Simulation summary

Within PW91, BaSnPCl (R3m) is found to have an electron band mass of 0.34 m_e.

Within GGA-PBE, GdInN2 (R-3m) (under biaxial strain of +3% in the (0001) plane, other dimensions fixed) is found to have a net magnetic moment μ of 1.75 Bohr magnetons per atom.

Within GGA-PBE, PdNiGeSi (Pm) (+4.5% biaxial strain in the (001) plane) is found to have a D(E) averaged from about 0.2 eV below to about 0.2 eV above E_F of 0.264 states/eV per atom, a strain energy of 31.75 meV atom⁻¹ and a mean biaxial stress (tension positive) of 6.962 GPa.

8H-zinc monosulfide ((10-10) biaxial strain, ε = -1%) was studied in SevenNet-l3i5+D3(BJ) (machine-learned potential), where its V/N equals 19.3 Å³ per atom. Measurements on unstrained ZnS (8-layer polytype, P63mc) find a volume of 19.71 Å³/atom (diffraction).

Within r²SCAN, PbSi5Ge6 (P3m1) (remark: doubtful: it includes the strain energy of another functional's geometry) is found to have an E_form of 0.13 eV atom⁻¹.

Within SevenNet-0 (machine-learned potential), Hf2Ru2AsP (P-6) (+2% biaxial strain in the (0001) plane, other dimensions held) is found to have a strain energy of 15.40 meV atom⁻¹ and a mean biaxial stress (tension positive) of 7.214 GPa.

MnPdAgIn (F-43m) was studied in GGA-PBE, where its net magnetic moment μ equals 1.02 Bohr magnetons per atom.

TiRuO3 (R3c) was studied in DFT-LDA, where its V/N equals 9.8 Å³ per atom.

Within HSEsol, SnSi4Ge5 (I-4) is found to have a calculated band gap of 1.04 eV.

rutile titanium(IV) oxide ((001) biaxial strain, ε = -1.5%) was studied in GGA-PBE, where its strain energy equals 5.197 meV atom⁻¹ and its mean biaxial stress (tension positive) equals -5.446 GPa.

Within GGA-PBEsol, Y3AlO6 (Cm) is found to have a calculated band gap of 3.47 eV.

Within r2SCAN+rVV10, β-pyrochlore RbOs2O6 is found to have a V/N of 14.4 Å³ per atom. When RbOs2O6 (Fd-3m) is measured, the volume is 14.37 Å³/atom (300 K, diffraction).